formula & space group & system & functional & remark & calculated band gap E$_{g}$ [eV] & measured \\
\hline
wurtzite gallium mononitride & No. 186 & - & AM05 & - & 2.01 & band gap 3.44 eV (hexagonal, 298 K) \\
ZnBe$_{3}$O$_{4}$ & No. 121 & - & r2SCAN+D3(BJ) & - & 5.13 & - \\
Cd$_{3}$HgSe$_{2}$Te$_{2}$ & No. 38 & - & RS-DDH & - & 0.78 & - \\
kesterite copper zinc tin selenide & - & +1% (100) biaxial strain & r²SCAN & doubtful: the gap is so narrow that the bands may be crossed or inverted & 0.05 & unstrained Cu2ZnSnSe4 (I-4): band gap 1.0 eV (direct) \\
ordered AlAs$_{0.2}$Sb$_{0.8}$ & No. 160 & +3% [1$\bar{1}$00] uniaxial strain & HSE & - & 0.90 & - \\
Al$_{5}$GaP$_{6}$ & No. 115 & under an applied pressure of 4 GPa & M08-SO & - & 4.02 & - \\
ordered Ta$_{0.5}$Nb$_{0.5}$N & No. 189 & - & MS2 & - & 0.00 & - \\
WSrBa$_{2}$O$_{6}$ & No. 225 & - & GW (G0W0@PBEsol) & - & 4.34 & - \\
TiHfSi$_{2}$S$_{8}$ & No. 119 & -2.25% [100] uniaxial strain & GGA-PBEsol & - & 0.95 & - \\
AlCuZnHf & No. 216 & - & HISS & - & 0.00 & - \\
TiPb2S3Se3 & P3m1 & - & r2SCAN+D3(BJ) & doubtful: the gap is so narrow that the bands may be crossed or inverted & 0.02 & - \\
MoWSe$_{2}$S$_{2}$ & No. 1 & - & HSE06+D3(BJ) & - & 1.22 & MoWSe2S2 (alloy, P63/mmc): optical gap 1.74 eV (nanostructure, UV-Vis absorbance) \\